Computed values

formula  space group  system  method  remark  result  lab value
AuRhMg<sub>2</sub>  Fm-3m, cubic  Cu-on-Rh substitution, 1 in 8  HSEsol  -  D(E) averaged from about 0.4 eV below to about 0.4 eV above E<sub>F</sub> 0.330 states/eV per atom  -
AgW  Cmme, orthorhombic  (0 0 1) facet, 9.3 Å film  HSEsol  -  calculated bandgap 0.0 eV  -
BSF  P21/m  Br substituting for S, 1 in 16  r²SCAN+D3(BJ)-ATM  -  calculated gap between the highest occupied and lowest unoccupied levels 0.000 eV  -
Ga<sub>2</sub>Sc<sub>4</sub>Ge<sub>3</sub>O<sub>15</sub>  Cc, monoclinic  -  OFR2  doubtful: it includes the strain energy of another functional's geometry  enthalpy of formation -2.6 eV per atom  -
MoNb<sub>2</sub>Zr<sub>3</sub>N<sub>6</sub>  P-6m2, hexagonal  -  optB86b-vdW  -  D(E) averaged from about 0.4 eV below to about 0.4 eV above E<sub>F</sub> 0.452 states/eV per atom  -
Co<sub>2</sub>ZrY<sub>2</sub>  Immm, orthorhombic  (1 0 0) facet, 7.5 Å film  HSE06  -  D(E) averaged from about 0.2 eV below to about 0.2 eV above E<sub>F</sub> 0.776 states/eV per atom  -
NiMgO<sub>2</sub>  Pmmm, orthorhombic  Mn-on-Ni substitution, 1 in 8  PBEsol  -  calculated maximum gap around the Fermi energy 0.289 eV; calculated gap between the highest occupied and lowest unoccupied levels 0.289 eV  -
Ca2Pd3Si  R-3m  Ge substituting for Si, 1 in 4  MS-PBEl  doubtful: it includes the strain energy of another functional's geometry  substitution energy -0.2 eV  -
Zn<sub>5</sub>STe<sub>4</sub>  Imm2, orthorhombic  (1 0 0) facet, 8.4 Å film  LDA  doubtful: it includes the strain energy of another functional's geometry  surface energy σ 0.4 J m-2  -
CuScBaTe<sub>2</sub>Se  Cmc2<sub>1</sub>, orthorhombic  -  r2SCAN  -  effective mass of electrons 0.68 m0  -
cubic V<sub>2</sub>ZrO<sub>7</sub>  Pa-3, cubic  As-on-O substitution (next to 1 V), 1 in 28  PBEsol  -  substitution energy 5.8 eV  -
AlGaB<sub>2</sub>N<sub>4</sub>  P3m1, trigonal  -  HISS  -  calculated maximum gap around the Fermi energy 5.344 eV; calculated gap between the highest occupied and lowest unoccupied levels 5.344 eV  -
Zr<sub>3</sub>Fe<sub>2</sub>Si<sub>4</sub>  C2/m, monoclinic  (0 1 0) facet, 5.8 Å film  r2SCAN  -  mean NN distance 2.463 Å; film thickness (nucleus to nucleus) 4.217 Å; shortest interatomic contact 2.307 Å  -
Al<sub>7</sub>Co<sub>2</sub>Fe<sub>2</sub>  C2/m, monoclinic  (0 1 0) facet, 11.1 Å film  HSE06  -  work function Φ 4.0 eV  -
HfSe<sub>3</sub>  P2<sub>1</sub>/m, monoclinic  isolated sheet, 1 layer  HSE06+D3  -  mean NN distance 2.520 Å; thickness between the outermost atoms 6.140 Å; cell length a 3.711 Å; cell length b 5.380 Å  -
SnAg<sub>12</sub>GeS<sub>2</sub>O<sub>16</sub>  I-4m2, tetragonal  -  r2SCAN  -  enthalpy of formation -0.8 eV per atom  -
Al7P6As  R3m  neutral As-on-Al antisite (site 4 of 7), 56-atom cell  LDA  -  net magnetic moment of the simulation cell (spin only) 0.000 μB; largest on-site spin moment 0.000 μB  -
Cu<sub>4</sub>Ni<sub>4</sub>Sr<sub>3</sub>  I-42m, tetragonal  Ca-on-Sr substitution, 1 in 9  PET-MAD-S 1.6 (machine-learned potential)  -  substitution energy -0.1 eV  -
wurtzite-derived ZnSiN<sub>2</sub>  -  As-on-N substitution (site 2 of 2), 1 in 16  PET-MAD-S 1.6 (machine-learned potential)  -  substitution energy 4.1 eV  -
AlPd<sub>8</sub>Fe<sub>2</sub>  C2/m, monoclinic  (1 0 0) facet, 19.8 Å film  HSE06  -  D(E) averaged from about 0.2 eV below to about 0.2 eV above E<sub>F</sub> 0.274 states/eV per atom; spin polarization near E<sub>F</sub> -22.27 %; largest on-site spin moment 3.787 μB  -
Zn<sub>3</sub>S<sub>2</sub>Te  R3m, rhombohedral  Mg-on-Zn substitution (next to 3 S and 1 Te), 1 in 12  r2SCAN  -  cell length a 4.005 Å; lattice constant c 29.44 Å; doped-site bond distance d<sub>avg</sub>, averaged over the 4 nearest neighbours 2.543 Å; volumetric strain based on volume per atom 1.232 %  -
VRh3Ga2  P4/mmm  -  SevenNet-l3i5 (machine-learned potential)  -  atomic volume 14 Å^3/atom  -
L12 FeNi<sub>3</sub>  Pm-3m, cubic  -  LDA  -  D(E) averaged from about 0.4 eV below to about 0.4 eV above E<sub>F</sub> 1.032 states/eV per atom; spin polarization near E<sub>F</sub> -55.62 %; largest on-site spin moment 2.765 μB  ordered moment 2.75 μB (for Fe, neutron diffraction)
BiCaBa<sub>2</sub>O<sub>6</sub>  R-3, rhombohedral  (11-20) facet, 6.1 Å film  HISS  -  D(E) averaged from about 0.2 eV below to about 0.2 eV above E<sub>F</sub> 0.584 states/eV per atom  -
WMoS3Se  -  V substituting for W in a sheet, 1 in 6  HSE06  doubtful  work function Φ 6.3 eV  -
SnAg<sub>2</sub>RaS<sub>4</sub>  I222, orthorhombic  (0 1 0) facet, 3.6 Å film  SCAN+rVV10  doubtful: it includes the strain energy of another functional's geometry  surface energy σ 0.4 J m-2  -
CuPtMg<sub>4</sub>  I422, tetragonal  (1 0 0) facet, 9.6 Å film  optB88-vdW  -  D(E) averaged from about 0.2 eV below to about 0.2 eV above E<sub>F</sub> 0.406 states/eV per atom  -
Co<sub>4</sub>LaCaGe<sub>4</sub>  P4/mmm, tetragonal  -  rMS-RPBEl  -  D(E) averaged from about 0.4 eV below to about 0.4 eV above E<sub>F</sub> 0.597 states/eV per atom  -
Zn<sub>2</sub>Mg<sub>3</sub>Sr<sub>4</sub>  C2/m, monoclinic  (1 1 0) facet, 12.8 Å film  r2SCAN  -  surface energy σ 0.7 J m-2  -
SrGeF  -  film, in (11-20) orientation,, about 8 Å thick (on the ordered crystal's own axes), with Sn for the outermost Ge  rMS-RPBEl  -  calculated lowest direct bandgap 0.426 eV  -
V<sub>3</sub>Te  Pm-3n, cubic  I-on-Te substitution, 1 in 8  MS-B86bl  -  D(E) averaged from about 0.4 eV below to about 0.4 eV above E<sub>F</sub> 0.644 states/eV per atom  -
GaO  Imm2, orthorhombic  (1 1 0) facet, 5.8 Å film  r²SCAN+rVV10  -  calculated bandgap 0.0 eV  -